First-principles data

formula & space group & system & method & remark & result & experimental value \\
\hline
rhombohedral Bi2 S1 Se2 & R-3m & - & DD-RSH-CAM & - & calculated band gap 0.76 eV & - \\
orthorhombic La3 O7 Ta1 & C222$_{1}$ & - & HSE06 & - & calculated smallest direct gap 5.427 eV & La3 O7 Ta1 (orthorhombic weberite, Cmcm): band gap 4.6 eV \\
orthorhombic Ge1 Li2 Se3 & Imm2 & - & PBEsol & doubtful & mean electronic relative permittivity 6.316; long-wavelength refractive index (mean over directions) 2.513 & - \\
tetragonal Al1 Ni1 Ru1 Ti1 & P4mm & - & r2SCAN & - & volume 13.3 Å³/atom & - \\
CsCl-type MnZn & - & - & HISS & - & magnetic moment 2.12 μB/atom & - \\
tetragonal Hf1 Mg1 N2 & I4$_{1}$/amd & +1.2% uniaxial strain parallel to [100] & r2SCAN & - & volume 11.1 Å³/atom & - \\
tetragonal Al1 B1 N2 & P-4m2 & -0.75% biaxial strain parallel to (110) & BLYP & - & volume 8.3 Å³/atom & - \\
tetragonal Ca1 Ge1 Pd1 Si2 & I4mm & - & r2SCAN & - & volume 18.4 Å³/atom & - \\
orthorhombic Al1 Ba1 Ga1 Se4 & Ama2 & +3% uniaxial strain parallel to [001] & PBEsol & without LO-TO splitting & highest zone-center phonon 374 cm-1 & - \\
zinc-blende MnTe & - & - & rev-vdW-DF2 & - & volume 31.2 Å³/atom & MnTe (P63/mmc): volume 25.08 Å³/atom (diffraction) \\
rhombohedral Cd1 Pb4 Te5 & R-3m & - & PET-OMAD-S (machine-learned potential) & - & formation energy -0.35 eV/atom & - \\
rhombohedral Al3 Ca2 Zn1 & R-3m & - & LDA & - & density of states within about 0.2 eV of the Fermi level 0.533 states/eV per atom & - \\
tetragonal Ga1 Mn1 Zn1 & P4/nmm & - & SevenNet-0 (machine-learned potential) & without LO-TO splitting & highest zone-center phonon 225 cm-1 & - \\
Al6As5Sb & P-4m2 & - & r2SCAN & doubtful & electron effective mass 0.30 m_e & - \\
orthorhombic Rb1 Se1 & Immm & - & r2SCAN & - & density 3.216 g/cm³; mean distance to the nearest neighbour 2.950 Å; lattice constant a 5.210 Å; lattice constant b 7.077 Å; lattice constant c 9.212 Å; mean distance from the Rb site to its 11 nearest neighbours 3.884 Å & - \\
tetragonal Cu2 Mg1 S4 Si1 & I-42m & ε$_{biax}$ = +2.25% in the (001) plane, all other strains zero & r2SCAN & - & static dielectric constant 8.6 & - \\
cubic Al1 Cu1 Ni1 Ti1 & F-43m & at 4 GPa & EAM (force field) & without LO-TO splitting & highest zone-center phonon 272 cm-1 & - \\
CaMgIn & P4/nmm & at 4 GPa & r2SCAN & - & change in volume -8.479 % & - \\
cubic As1 Na1 Sr1 & F-43m & - & PBEsol+D3(BJ) & - & volume 29.0 Å³/atom & As1 Na1 Sr1 (P-62m): volume 27.04 Å³/atom (diffraction) \\
monoclinic F5 W1 & C2/c & ε$_{biax}$ = +2.4% in the (001) plane, all other strains zero & r2SCAN+rVV10 & - & mean distance to the nearest neighbour 1.879 Å; shortest distance from W to its first shell of neighbours 1.858 Å; longest distance from W to its first shell of neighbours 1.981 Å & - \\
tetragonal Ge3 Mo8 Si1 & P422 & - & PBEsol & - & formation energy -0.09 eV/atom & - \\
Sn4SSe2Te & R3m & - & PBEsol & - & volume 26.7 Å³/atom & - \\
rhombohedral Bi1 Lu2 O6 Sb1 & R3 & +0.5% biaxial strain parallel to (0001) & PBEsol & - & lattice constant a 5.994 Å; lattice constant c 14.92 Å; density 8.332 g/cm³; mean distance to the nearest neighbour 2.111 Å; shortest distance from Sb to its first shell of neighbours 2.057 Å; longest distance from Sb to its first shell of neighbours 2.057 Å & - \\
cubic Co4 Ge4 Nb1 Ta3 & P-43m & -0.5% uniaxial strain parallel to [110] & rVV10 & - & volume 15.9 Å³/atom & - \\
monoclinic Ag1 Cu1 Ga2 S3 Te1 & Cm & - & r2SCAN & - & density 5.074 g/cm³; mean distance to the nearest neighbour 2.365 Å; lattice constant a 7.631 Å; lattice constant b 7.908 Å; lattice constant c 6.881 Å; β of the conventional cell 122.6 ° & - \\
Mg5ZnO6 & P-4m2 & at 3 GPa & r2SCAN & - & change in volume -2.635 % & - \\
orthorhombic Ca6 Ni3 Pd2 Rh1 & Immm & - & BLYP & - & calculated band gap 0.00 eV & - \\
tetragonal Mo2 Nb3 Ta1 W2 & I4mm & - & HSE06 & - & bulk modulus 247 GPa & - \\
orthorhombic Mg2 N3 P1 & Cmc2$_{1}$ & +1% uniaxial strain parallel to [001] & SCAN+rVV10 & - & energy relative to the unstrained cell 0.436 meV/atom; uniaxial stress, positive in tension 1.549 GPa & - \\
monoclinic Mg3 O4 Zn1 & C2/m & +1.5% biaxial strain parallel to (100) & PET-OMAD-S (machine-learned potential) & - & volume 9.7 Å³/atom & - \\
Hg2ZnSe3 & P3m1 & at 2 GPa & SOGGA & without LO-TO splitting & highest zone-center phonon 227 cm-1 & - \\
orthorhombic Cs1 N1 O3 & Pmmn & - & LDA & - & mean electronic relative permittivity 2.522; long-wavelength refractive index (mean over directions) 1.588 & Cs1 N1 O3 (hexagonal, P31): refractive index 1.55 \\